When Pt₈Rh (space group No. 139) (ε_[001] = +0.75%, uniaxial) is calculated with HSEsol, the computed bandgap is 0.0 eV. We ran HSE06 on TaZrK₂O₆ (space group No. 225) ((001) plane strained biaxially by +1.5%) and found that its N(E) within ~0.2 eV of EF is 0.457 states/eV per atom, its strain energy per atom is 7.560 meV per atom and its mean biaxial stress (tension positive) is 5.684 GPa. We ran PBEsol on YKCs₂Br₆ (space group No. 225) (remark: doubtful: the result may have an error that comes from the set-up or the analysis) and found that its CBM effective mass is 0.74 m_0. When BeSiSb2 (space group Aem2) is calculated with PBEsol, the ΔHf is 0.1 eV/atom. When Ti3Co2PdSi3 (space group Amm2) is calculated with PBEsol, the N(E) within ~0.2 eV of EF is 0.825 states/eV per atom. When TaTiScO₆ (space group No. 163) is calculated with TPSS, the directionally averaged hole effective mass (harmonic mean) is 1.161 m_0. We ran MACE-MPA-0 (machine-learned potential) on MgNi₇ (space group No. 225) and found that its mean atomic volume is 11 Å³/atom. When CoNi12Au3 (space group P4/mmm) is calculated with vdW-DF2, the magnetization M is 0.5 μ_B/atom. We ran WC on dizirconium silicide (space group No. 62) ((001) plane strained biaxially by +2.4%) and found that its N(E) within ~0.4 eV of EF is 0.953 states/eV per atom. Measurements on unstrained Au2Ti (I4/mmm) find a volume of 16.74 Å³/atom (diffraction). We ran MACE-MPA-0 (machine-learned potential) on Au₂Ti (space group No. 139) ((110) plane strained biaxially by +1.5%) and found that its mean atomic volume is 18 Å³/atom. We ran rev-vdW-DF2 on InSbTe₃ (space group No. 36) and found that its ΔHf is -0.2 eV/atom. When Sn₂Ba (space group No. 191) is calculated with OFR2, the N(E) within ~0.2 eV of EF is 0.483 states/eV per atom. We ran TASK on LuTaO4 (space group Cmc21) (+2% uniaxial strain along [001]) and found that its directionally averaged hole effective mass (harmonic mean) is 1.874 m_0. Measurements on TaNi3 (Pmmn) find a volume of 12.34 Å³/atom (diffraction). When TaNi3 (space group Pm-3m) is calculated with r2SCAN, the mean atomic volume is 12 Å³/atom. When InNi₂Co₂U (space group No. 115) is calculated with HSE06, the computed bandgap is 0.0 eV. We ran r2SCAN on layered lithium nickelate and found that its N(E) within ~0.2 eV of EF is 0.527 states/eV per atom, its mean carrier speed at the Fermi energy is 1.808 10⁵ m/s, its spin polarization near EF is 100 % and its highest spin moment of any atom is 0.943 μ_B. We ran SOGGA11-X on boron antimonide (space group No. 136) ([110]–[001] shear strain: +1.2%) and found that its computed minimum direct band gap is 2.976 eV. We ran r2SCAN+D3(BJ) on C₄H₁₀Se (space group No. 4) (at a pressure of 1 GPa) and found that its directionally averaged hole effective mass (harmonic mean) is 3.385 m_0. We ran r2SCAN on Ru3Ir (space group Pmm2) and found that its N(E) within ~0.2 eV of EF is 0.786 states/eV per atom and its mean carrier speed at the Fermi energy is 5.993 10⁵ m/s. When ZnPt₄Ta₂Mg (space group No. 166) (in the MgHf₂Pt₄Zn lattice) is calculated with r2SCAN+SOC (remark: doubtful: a control may not isolate what it is meant to, or may not be quite as described), the N(E) within ~0.2 eV of EF is 0.538 states/eV per atom. When PdRuSi (space group No. 129) is calculated with r2SCAN, the computed bandgap is 0.0 eV. We ran r2SCAN on Ni₄Pd₅ (space group No. 71) (in the ferromagnetic phase) and found that its magnetization M is 0.6 μ_B/atom. When YCa₂Se₃ (space group No. 164) is calculated with HSE06, the mean atomic volume is 25 Å³/atom. When 1T-hafnium diselenide (uniaxial ε_[1-100] = +4.5%, ε⊥ = 0) is calculated with rev-vdW-DF2 (remark: doubtful: two programs disagree under rev-vdW-DF2), the strain energy per atom is 17.09 meV per atom. When SnPb₄Se₂Te₃ (space group No. 44) is calculated with r2SCAN, the computed minimum direct band gap is 0.596 eV. When epsilon-indium(III) sulfide ([11-20]–[1-100] shear strain: +3.6%) is calculated with PBEsol, the directionally averaged hole effective mass (harmonic mean) is 0.636 m_0, the strain energy per atom is 2.349 meV per atom and the shear stress τ is 0.952 GPa. We ran LDA on Ni₉TiZrY (space group No. 160) and found that its N(E) within ~0.4 eV of EF is 1.093 states/eV per atom. When GaScGe (space group No. 63) is calculated with r2SCAN, the bulk modulus B0 is 87 GPa. We ran PBEsol on Pt₃Co₇Fe₂ (space group No. 8) ((001) plane strained biaxially by -2%) and found that its computed bandgap is 0.0 eV. We ran MS2 on Mg2RuH6 (space group Fm-3m) (at 3 GPa) and found that its mean atomic volume is 8 Å³/atom. When TlHF₂ (space group No. 194) is calculated with Hartree-Fock, the bulk modulus B0 is 15 GPa. When C₁₂H₁₆Cl₄N₂O₆Pt (space group No. 2) (at a pressure of 8 GPa) is calculated with EV93, the computed bandgap is 1.3 eV.